| formula | space group | case | experimental value | method | remark | result |
|---|---|---|---|---|---|---|
| ZrSn2O6 | Cmmm | temperature: 300 | - | Boltzmann equation in r²SCAN | - | average κL at room temperature (BTE, r2SCAN) 24.37 W m⁻¹ K⁻¹; lowest directional κL at room temperature (r2SCAN, phonon BTE) 19.80 W m⁻¹ K⁻¹; max-to-min anisotropy ratio of the phonon thermal conductivity at room temperature from r²SCAN BTE calculations 1.65; mean ratio of phonon line width to phonon frequency at room temperature (DFT-BTE, r2SCAN) 1.10 %; fraction of the phonon thermal conductivity carried by interband tunneling at room temperature (r2SCAN BTE) 3.00 % |
| HgCuAgSiTe4 | I-4 | - | - | r²SCAN | - | bulk modulus 49 GPa |
| Cr3SiB4 | Pmmm | - | - | r²SCAN | - | bulk modulus 273 GPa |
| PbCu2O4 | I41/a | temperature: 300, grain: 50 | - | Boltzmann equation in PET-OMat, on a structure that the potential relaxed and DFT didn't | - | average κL at room temperature (MLIP, BTE) 3.22 W m⁻¹ K⁻¹; largest principal value of the lattice thermal conductivity tensor at room temperature (machine learning interatomic potential, phonon BTE) 3.70 W m⁻¹ K⁻¹; lowest directional lattice thermal conductivity at room temperature from the Boltzmann transport equation with a machine-learning interatomic potential 2.99 W m⁻¹ K⁻¹; max-to-min anisotropy ratio of the phonon thermal conductivity at room temperature from BTE calculations with a machine-learned force field 1.24; isotopically pure mean κL at room temperature (MLIP, BTE) 3.24 W m⁻¹ K⁻¹; mean relative phonon linewidth at room temperature (BTE, machine-learning potential) 2.26 % |
| BeB2CN4 | Pmn2_1 | - | - | HSE06 | - | cell volume per atom 6 Å³/atom |
| Bi2Ni2TiMg | I-42d | (103) surface, ISPIN = 1 | - | r²SCAN | - | surface formation energy 1.2 J/m2 |
| half-Heusler MgAuSn | F-43m | wavelength: 633, thickness: 10 | - | GGA-PBEsol | - | minimum principal-axis plasma energy ħω_p,min 6.63 eV; ratio of the second-largest to the largest principal plasma energy 1; spectral reflectance at 633 nm 30 %; width of the energy window where the principal components of Re ε differ in sign 0.00 eV; polarization-dependent reflectance difference (633 nm) 0 points; red-green coordinate a* minus yellow-blue coordinate b* 33 |
| Al2La2SrO7 | I4mm | - | - | HSE06 | - | formation enthalpy -3.3 eV per atom |
| anatase-type SnO2 | - | - | SnO2 (P42/mnm): band gap = 3.5 eV (n-type electrode); SnO2 (tetragonal, P42/mnm): density = 6.85 g/cm³ (298 K) | HSE06 | - | calculated min. direct gap 3.95 eV; density 6.17 g cm⁻³; E_compound − E_competing phases 67 meV atom⁻¹ |
| Al4Ba3O9 | P-31c | - | - | GGA-PBEsol | - | density 4.05 g cm⁻³; E_compound − E_competing phases 138 meV atom⁻¹ |
| ScBiO4 | Cmmm | bands: hse06, direction: fastest, kelvin: 300, field: 300, length: 50 | - | ensemble Monte Carlo (on r²SCAN's valleys corrected by HSE06) | - | electron mobility parallel to the electric field (Monte Carlo) 400 cm²/Vs |
| K2Hf3O8 | C2/m | (100) surface | - | r²SCAN | - | surface formation energy 0.2 J/m2 |
| CuBS2 | Pna2_1 | - | CuBS2 (I-42d): band gap = 3.61 eV (powder, UV-Vis diffuse reflectance) | HSE06 | - | calculated min. direct gap 3.50 eV |
| Sn3Zn2Te5 | R3m | - | - | an independent-particle absorption spectrum (r²SCAN, shifted to HSE06's gap) | - | calculated absorption onset offset E_onset − Eg 0.38 eV; birefringence Δn at 589 nm 0.307; optical constant n at 589 nm 5.29 |
| Ti4SiC3 | P63/mmc | - | - | GGA-PBEsol | - | shear modulus 162 GPa; Young's modulus 387 GPa |
| SnCs2Te3 | Pbca | - | - | r²SCAN+rVV10 | - | magnetization M 0.0 μB per atom |
| 3R-WSe2 | - | carriers: electrons | - | a thermal average over PBEsol's bands (fitted to HSE06's, with spin-orbit coupling) | - | electron conductivity effective mass (HSE06) 0.485 m_0 |
| Ba8ZrTi7O24 | I4mm | - | - | r²SCANh | - | formation enthalpy -3.5 eV per atom |
| wulfenite (MoPbO4) | I4_1/a | temperature: 300 | thermal conductivity = 1.5 W/(m K) (along c) | r²SCAN+U | - | phonon thermal conductivity in the c direction at room temperature from the BTE with r2SCAN+U force constants 1.19 W m⁻¹ K⁻¹ |
| WSnBa2O6 | R-3 | (10-11) surface | - | r²SCAN | perhaps lowered by a distortion | surface formation energy 0.2 J/m2 |
| Sc3Se2S2 | C2/m | - | - | r²SCAN | - | cell volume per atom 21 Å³/atom |
| SnGe2N4 | R-3m | - | - | HSE06+D3 | - | magnetization M 0.0 μB per atom |
| GdB2 | P6/mmm | - | - | r²SCAN | - | shear modulus 121.6 GPa; Young's modulus 287 GPa |
| ScRh4Zn3 | R-3m | - | - | r²SCAN | - | magnetization M 0.0 μB per atom |